Mn2Pt3Ni5 [P4/mmm] was studied in DFT (r2SCAN), where its density of states N(E) averaged over approximately EF ± 0.2 eV equals 0.714 states/eV per atom, its spin polarisation near the Fermi level equals -48.42 % and its highest spin magnetic moment among all atomic sites equals 3.671 Bohr magnetons.
Within DFT (LDA), cadmium metaborate (CdB2O4) [I4/m] (-2.4% uniaxial strain parallel to [001]) is found to have a V/N of 9.3 Å³ per atom.
Cs2CeBr6 [P-3m1] (lattice fixed to that of Cs2CeCl6) was studied in hybrid DFT (HSE06), where its incompressibility equals 23 GPa.
MgCdTe2 [P4/mmm] was studied in DFT (LDA), where its incompressibility equals 58 GPa.
YNi3Al2 [Cmmm] was studied in PET-OMat-S (machine-learned potential), where its lowest zone-centre optic mode frequency (negative when imaginary) equals 102.2 1/cm.
Within DFT (PBEsol), Ga2BPAs2 [Imm2] (+1% biaxial strain in the (001) plane) (remark: doubtful: the gap is so narrow that the bands may be inverted) is found to have a directionally averaged hole effective mass (harmonic mean) of 0.170 m_e.
Within hybrid DFT (HSE06), Cd2Si2SbPAs2 [C2] (remark: doubtful: it includes the strain energy of another functional's geometry) is found to have a formation enthalpy of -0.15 eV atom⁻¹.
In6N4PAs [P3m1] (ε_biax = -1% in the (0001) plane) was studied in PET-OMAD-S (machine-learned potential), where its strain energy per atom equals 1.892 meV per atom and its direction-averaged in-plane stress σip (positive for tension) equals -1.612 GPa.
SrHOBr [P6_3mc] was studied in DFT (PBEsol), where its Debye temperature ΘD from the average sound velocity equals 239.4 K.
ruthenium(III) iodide (RuI3) [P6_3/mcm] ([0001]–[1-100] shear strain: +4.5%) was studied in PBEsol+DMFT, where its largest persistent d-electron local moment in the paramagnet equals 0.366 Bohr magnetons, its max. d-shell μ_inst equals 1.457 Bohr magnetons and its mass enhancement m*/m equals 1.297.
Sc4AsSe3 [I4/mmm] was studied in SevenNet-0 (machine-learned potential), where its C44 equals 17.40 GPa, its VRH Poisson's ratio equals 0.330, its polycrystalline longitudinal sound velocity equals 4.791 km s⁻¹, its vt (polycrystal) equals 2.413 km s⁻¹ and its Debye temperature ΘD from the average sound velocity equals 293.2 K.
Within DFT (r2SCAN), Hf2ZnC [P6_3/mmc] is found to have a V/N of 16.2 Å³ per atom.
Within DFT (PBEsol), MnNi5Ag6 [Immm] is found to have a density of states N(E) averaged over approximately EF ± 0.4 eV of 1.106 states/eV per atom, a spin polarisation near the Fermi level of -27.33 %, an isotropic shear modulus μ (Hill approximation) of 51.60 GPa, an aggregate Young's modulus Y (VRH) of 139.2 GPa, a highest spin magnetic moment among all atomic sites of 3.869 Bohr magnetons and a VRH Poisson's ratio of 0.348.
Within r2SCAN+D3(BJ), hafnium triselenide (HfSe3) [P2_1/m] (ε_biax = -1% in the (001) plane) is found to have a theoretical smallest valence-to-conduction band gap at the same k-point of 0.701 eV.
L12 CoPt3 (ε_biax = +2% in the (110) plane) was studied in PET-OMat-S (machine-learned potential), where its strain energy per atom equals 12.60 meV per atom and its direction-averaged in-plane stress σip (positive for tension) equals 6.904 GPa.
rock-salt LaN [Fm-3m] (at 3 GPa) was studied in DFT (PBEsol), where its theoretical VBM–CBM gap equals 0.00 eV.
Cu8Ga [I4/mmm] (+2% uniaxial strain parallel to [001]) was studied in GFN1-xTB (tight binding), where its strain energy per atom equals 0.553 meV per atom and its uniaxial stress σ (positive in tension) equals 0.807 GPa.
Within PBE+U, Ni3Ga4O6F6 [I-43m] is found to have a V/N of 14.4 Å³ per atom.
LiMnI4 [P2/m] was studied in rev-vdW-DF2, where its density of states N(E) averaged over approximately EF ± 0.2 eV equals 0.321 states/eV per atom, its spin polarisation near the Fermi level equals 97.38 % and its highest spin magnetic moment among all atomic sites equals 3.789 Bohr magnetons.
Within DFT (r2SCAN), Sc3Ga2N5 [I-4m2] is found to have a directionally averaged hole effective mass (harmonic mean) of 1.079 m_e.
LaBiSc2O6 [Pmn2_1] was studied in MACE-MPA-0 (machine-learned potential), where its V/N equals 13.6 Å³ per atom.
1T-ZrTe2 [P-3m1] (+1.2% shear strain between [11-20] and [1-100]) was studied in optPBE-vdW, where its density of states N(E) averaged over approximately EF ± 0.2 eV equals 0.305 states/eV per atom, its ⟨vF⟩ equals 4.035 10⁵ m/s, its strain energy per atom equals 0.413 meV per atom and its τ equals 0.334 GPa.
KBeP [P6_3/mmc] was studied in optPBE-vdW, where its lowest zone-centre optic mode frequency (negative when imaginary) equals 92.67 1/cm.
InGaAl4Sb4P2 [Cm] was studied in hybrid DFT (HSE06), where its V/N equals 27.0 Å³ per atom.
Within PET-OMat-S (machine-learned potential), Zr4Au4AlGa3 [P-43m] (+1% uniaxial strain parallel to [001]) is found to have a V/N of 21.0 Å³ per atom.
UAs [P63/mmc] was studied in MACE-MPA-0 (machine-learned potential), where its incompressibility equals 68 GPa. As measured, UAs (Fm-3m) has a bulk modulus of 98 GPa (high-pressure X-ray diffraction).
Within rev-vdW-DF2, HfZrVSe6 [R3] is found to have a theoretical VBM–CBM gap of 0.00 eV.
Ca5MgIr2O12 [P1] was studied in DFT (r2SCAN) (remark: doubtful), where its effective mass of electrons equals 1.53 m_e.
Within BEEF-vdW, Mg5Ag3 [Cmmm] (remark: doubtful: it includes the strain energy of another functional's geometry) is found to have a formation enthalpy of -0.15 eV atom⁻¹.
TaCr4Al3 [P4/mmm] was studied in DFT (r2SCAN), where its density of states N(E) averaged over approximately EF ± 0.2 eV equals 0.372 states/eV per atom, its spin polarisation near the Fermi level equals -58.03 %, its isotropic shear modulus μ (Hill approximation) equals 101.1 GPa, its aggregate Young's modulus Y (VRH) equals 243.6 GPa, its C11 equals 232.3 GPa and its C12 equals 93.18 GPa.
TaWNb2Si4As4 [I4mm] was studied in DFT (PBEsol), where its C33 equals 353.5 GPa, its C44 equals 111.2 GPa, its VRH Poisson's ratio equals 0.230, its polycrystalline longitudinal sound velocity equals 6.211 km s⁻¹, its vt (polycrystal) equals 3.676 km s⁻¹ and its Debye temperature ΘD from the average sound velocity equals 484.9 K.
Within DFT (r2SCAN), ZrNiSi2 [Cmcm] is found to have an a-axis lattice constant of 3.698 angstrom, a lattice parameter b of 16.46 angstrom, a c lattice constant of 3.819 angstrom, a D_calc of 5.889 g/cm^3 and an average nearest-neighbor distance ⟨dNN⟩ of 2.358 angstrom.